Simulation summary

Within PBE+D3(BJ), hexagonal MoAsF [P-6m2] is found to have an electronic density of states near the Fermi level (within about 0.2 eV) of 0.748 states/eV per atom, a spin polarization near the Fermi level of 40.88 % and a max. atomic spin moment m_s of 0.524 Bohr magnetons. Within r²SCAN, α-Ti [P63/mmc] (at 2 GPa) is found to have an electronic density of states near the Fermi level (within about 0.2 eV) of 0.885 states/eV per atom, an average Fermi velocity of 3.209 10⁵ m/s and a ΔH relative to P6/mmm of 19.59 meV per atom. Pb2FeBiO6 [Fm-3m] (at 5 GPa) was studied in GGA-PBEsol (remark: not the ground state), where its electronic density of states near the Fermi level (within about 0.2 eV) equals 0.248 states/eV per atom, its spin polarization near the Fermi level equals -78.39 % and its max. atomic spin moment m_s equals 2.286 Bohr magnetons. Within optB86b-vdW, rhombohedral Rh2Pt [R32] is found to have an electronic density of states near the Fermi level (within about 0.2 eV) of 1.983 states/eV per atom. trigonal InPN2 [P3m1] (on the lattice of InBN2) was studied in vdW-DF-C09, where its electronic density of states near the Fermi level (within about 0.2 eV) equals 0.430 states/eV per atom and its average Fermi velocity equals 3.423 10⁵ m/s. hexagonal IrRhCu6 [P-6m2] was studied in WC, where its electronic density of states near the Fermi level (within about 0.2 eV) equals 0.908 states/eV per atom. Within GGA-PBEsol, tetragonal NbCoAl2 [P4/mmm] (+2.25% shear strain between [110] and [001]) is found to have an electronic density of states near the Fermi level (within about 0.2 eV) of 0.780 states/eV per atom, an average Fermi velocity of 3.458 10⁵ m/s, a spin polarization near the Fermi level of -18.64 %, a max. atomic spin moment m_s of 0.417 Bohr magnetons, an elastic strain energy of 2.787 meV per atom and a shear stress σ_s of 2.807 GPa. rhombohedral Ta3Nb3Sn2 [R32] (on the lattice of Ta3Nb3Ge2) was studied in LAK, where its electronic density of states near the Fermi level (within about 0.2 eV) equals 1.112 states/eV per atom. Within GGA-PBEsol, rhombohedral HfTiC [R3m] (+1% biaxial strain in the (10-10) plane) is found to have an electronic density of states near the Fermi level (within about 0.2 eV) of 0.594 states/eV per atom, an average Fermi velocity of 3.171 10⁵ m/s, an elastic strain energy of 2.202 meV per atom and an average in-plane stress (tensile positive) of 2.842 GPa. Experiment gives Ni (fcc, Fm-3m) an ordered moment of 0.6 μB (for Ni, 0 K, neutron diffraction). Within AM05, body-centered cubic Ni is found to have an electronic density of states near the Fermi level (within about 0.2 eV) of 1.745 states/eV per atom, an average Fermi velocity of 2.524 10⁵ m/s, a spin polarization near the Fermi level of -68.82 % and a max. atomic spin moment m_s of 0.598 Bohr magnetons. cubic CoAl [Pm-3m] (on the lattice of IrAl) was studied in GGA-PBEsol, where its electronic density of states near the Fermi level (within about 0.2 eV) equals 0.591 states/eV per atom, its average Fermi velocity equals 2.638 10⁵ m/s and its max. atomic spin moment m_s equals 0.000 Bohr magnetons. cubic TaNbW4 [F-43m] was studied in LDA (VWN), where its electronic density of states near the Fermi level (within about 0.2 eV) equals 1.066 states/eV per atom. tetragonal TiCo2Al [P4/mmm] was studied in GGA-PBEsol, where its electronic density of states near the Fermi level (within about 0.2 eV) equals 0.628 states/eV per atom, its average Fermi velocity equals 2.840 10⁵ m/s, its spin polarization near the Fermi level equals 22.68 %, its arithmetic mean of the Voigt and Reuss shear moduli equals 95.14 GPa, its VRH Young's modulus equals 244.9 GPa and its C11 equals 334.0 GPa. Within GGA-PBEsol, AgCu5Al2 [R-3m] is found to have an electronic density of states near the Fermi level (within about 0.2 eV) of 0.267 states/eV per atom. Within LDA, rhombohedral In4C2Ge [R3m] is found to have an electronic density of states near the Fermi level (within about 0.2 eV) of 0.318 states/eV per atom. Within GGA-PBE, trigonal Mo3RuPt2Si3 [P3m1] is found to have an electronic density of states near the Fermi level (within about 0.2 eV) of 0.376 states/eV per atom. Within rev-vdW-DF2, PdGe [P63mc] (on the lattice of PbGe) is found to have an electronic density of states near the Fermi level (within about 0.2 eV) of 0.585 states/eV per atom. tetragonal WRhCo2 [P4/mmm] was studied in GGA-PBE, where its electronic density of states near the Fermi level (within about 0.2 eV) equals 0.623 states/eV per atom, its average Fermi velocity equals 2.926 10⁵ m/s, its spin polarization near the Fermi level equals -16.78 %, its max. atomic spin moment m_s equals 0.416 Bohr magnetons, its direction-averaged Drude plasma frequency equals 3.978 eV and its unscreened plasma energy in the basal plane equals 3.880 eV. As measured, Co (cubic close-packed (fcc), nanocrystalline, Fm-3m) has an ordered moment of 1.8 μB (film, 21.6 nm, for Co, 300 K, SQUID magnetometry). fcc Co was studied in SCAN, where its electronic density of states near the Fermi level (within about 0.2 eV) equals 0.594 states/eV per atom, its average Fermi velocity equals 5.462 10⁵ m/s, its spin polarization near the Fermi level equals -56.87 % and its max. atomic spin moment m_s equals 1.856 Bohr magnetons. Within GGA-PBEsol, monoclinic TaNbWSi6 [P2] is found to have an electronic density of states near the Fermi level (within about 0.2 eV) of 0.299 states/eV per atom. Within GGA-PBEsol, hexagonal Ti3Co3Si2Ge [P-6] (-1% biaxial strain in the (0001) plane) is found to have an electronic density of states near the Fermi level (within about 0.2 eV) of 0.713 states/eV per atom, an elastic strain energy of 2.414 meV per atom and an average in-plane stress (tensile positive) of -3.078 GPa. Within GGA-PBEsol, trigonal PtCdAl2 [P-3m1] is found to have an electronic density of states near the Fermi level (within about 0.2 eV) of 0.517 states/eV per atom and an average Fermi velocity of 7.337 10⁵ m/s. tetragonal SrAl4 [I4/mmm] (on the lattice of SrGa4) was studied in PBE+D3(BJ), where its electronic density of states near the Fermi level (within about 0.2 eV) equals 0.253 states/eV per atom. hexagonal Zr2VC [P63/mmc] was studied in GGA-PBE, where its electronic density of states near the Fermi level (within about 0.2 eV) equals 0.982 states/eV per atom, its spin polarization near the Fermi level equals 42.38 % and its max. atomic spin moment m_s equals 1.142 Bohr magnetons. Within PBEsol+SOC, hexagonal NbTaC2 [P-6m2] is found to have an electronic density of states near the Fermi level (within about 0.2 eV) of 0.455 states/eV per atom and an average Fermi velocity of 5.893 10⁵ m/s. Within GGA-PBEsol, orthorhombic PbBeSSe [Pmm2] (remark: doubtful) is found to have an electronic density of states near the Fermi level (within about 0.2 eV) of 0.070 states/eV per atom. Within r²SCAN, RuCuAl4 [P4/mmm] (+2% biaxial strain in the (001) plane) is found to have an electronic density of states near the Fermi level (within about 0.2 eV) of 0.328 states/eV per atom and an average in-plane stress (tensile positive) of 4.129 GPa. orthorhombic TaWMo2N4 [Pmm2] was studied in r²SCAN, where its electronic density of states near the Fermi level (within about 0.2 eV) equals 0.451 states/eV per atom. orthorhombic Pb3Si5 [Pmm2] was studied in GGA-PBE, where its electronic density of states near the Fermi level (within about 0.2 eV) equals 0.232 states/eV per atom. Within PBE+D3, hexagonal LiZnB2 [P-6m2] (at 6 GPa) is found to have an electronic density of states near the Fermi level (within about 0.2 eV) of 0.140 states/eV per atom. Within rev-vdW-DF2, D022 TaAl3 is found to have an electronic density of states near the Fermi level (within about 0.2 eV) of 0.152 states/eV per atom and an average Fermi velocity of 3.464 10⁵ m/s. trigonal WMoN2 [P3m1] was studied in r²SCAN, where its electronic density of states near the Fermi level (within about 0.2 eV) equals 0.644 states/eV per atom and its average Fermi velocity equals 3.654 10⁵ m/s.